With a test of r2SCAN+U's magnetic order (no splitting calculated), we obtain for BaNdFe2O5 (P4/mmm) a mean altermagnetic splitting in HSE06 of 0.000 eV.
Calculations on TaMnCo2B6 (Amm2) with r2SCAN yield a bulk modulus of 259 GPa.
Calculations on Pd3Sb (Cmcm) with r2SCAN yield a density of 11.19 g/cm³, an energy above competing phases of 24 meV/atom, a cohesive energy of 4.11 eV/atom and a states at Fermi level of 0.52 per eV per atom.
Calculations on CuF3 (I4/mcm) with r2SCAN yield a volume of 12.3 Å³/atom.
Calculations on Li3Fe3GeAs2 (P-62m) with r2SCAN yield a density of 5.05 g/cm³, a cohesive energy of 3.48 eV/atom and a states at Fermi level of 0.397 per eV per atom.
With r2SCAN, we obtain for RhPS (P213) an energy of formation of -0.85 eV/atom.
Calculations on Sr3CdPb2 (P-3m1) with r2SCAN yield a calculated band gap of 0.00 eV.
With r2SCAN+rVV10, we obtain for Y2Cl3 (C2/m) a calculated band gap of 0.83 eV. As measured, Y2Cl3 (C2/m) has an optical gap of 1.14 eV (at room temperature, from optical reflectance, on a pressed powder).